DFT results

We ran optB86b-vdW on VCuPd2 [F222] (remark: doubtful: it includes the strain energy of another functional's geometry) and found that its energy relative to the composition-weighted average of VPd₃ and VCu₃ in their I4/mmm forms is -40.39 meV per atom.
We ran TM on In₂LiSbTe₂ [I4̄m2] (-0.75% biaxial strain parallel to (110)) and found that its calculated energy band gap is 0.67 eV.
When MoNbN [Pmn2₁] is calculated with BEEF-vdW, the ΔH_f is -0.53 eV per atom.
When AlGa₃P₄ [Amm2] is calculated with PBEsol, the cell volume per atom is 20.2 Å³/atom.
We ran r2SCANh on Pb₃O₄ [Pbam] ([010] axis strained uniaxially by +4.5%) and found that its calculated energy band gap is 1.85 eV. Experiment gives unstrained Pb3O4 (red lead, P42/mbc) a band gap of 2.14 eV.
We ran r2SCAN+rVV10 on Cs2TiBr5I [I4mm] (-0.5% biaxial strain in the (110) plane) and found that its calculated energy band gap is 1.29 eV.
We ran PET-OMat-S (machine-learned potential) on Mo3TiC2Ge2 [P3m1] and found that its elastic stiffness c44 is 131.5 GPa, its Poisson's ratio from the Hill-averaged bulk and shear moduli is 0.302, its polycrystalline longitudinal elastic wave velocity v_l is 6.380 km/s, its isotropic aggregate V_S is 3.396 km/s and its Debye temperature (elastic) is 476.8 K.
When δ-YH₂ is calculated with r2SCAN, the calculated density is 4.291 g/cm3, the mean nearest-neighbour (NN) spacing is 2.252 angstrom, the lattice constant a is 5.201 angstrom and the average distance from Y to its 8 nearest neighbors is 2.252 angstrom. Experimentally, it has a density of 4.293 g/cm³ (X-ray) and a = 5.205 Å.